Simulation summary

According to DFT-HSE06, Al2Ag2Mg (space group C2/m) (+1.2% biaxial strain in the (001) plane) has a volume of 18 Å^3/atom.
At the DFT-PBEsol level, Pd7Ti (space group Fm-3m) (remark: without LO-TO splitting) shows a highest phonon wavenumber at q = 0 (without LO–TO splitting) of 243 cm-1.
According to DFT-PBEsol, MgRh2Al (space group P4/mmm) has an orientation-averaged ρλ product of 11.48 10⁻¹⁶ Ω m², a (ρλ)_ab of 11.13 10⁻¹⁶ Ω m², a product of resistivity and electron mean free path along the c direction of 12.27 10⁻¹⁶ Ω m², a VRH Poisson's ratio of 0.256, an aggregate compressional wave velocity VP of 6.080 km/s and an isotropic aggregate VS of 3.484 km/s.
At the DFT-r2SCAN level, Ag4Cl3Br (space group I-42m) shows a formation enthalpy of -0.6 eV atom⁻¹.
According to DFT-HSE06, BiInRb2I6 (space group R3) (at 1 GPa) has a wavenumber of the lowest-lying optical phonon at the Brillouin zone centre (negative if imaginary) of 20.12 cm-1.
At the DFT-PBEsol level, In2CdSiO6 (space group R-3) (remark: without LO-TO splitting) shows a highest phonon wavenumber at q = 0 (without LO–TO splitting) of 714 cm-1.
At the DFT-HSE06 level, zincblende MgTe shows a theoretical bandgap energy of 3.3 eV. Experiment gives MgTe (F-43m) a band gap of 3.5 eV (quoted in the Experimental column of Table 1).
According to DFT-PBEsol, InAgLi2Cl6 (space group R3) has a bulk modulus of 32 GPa.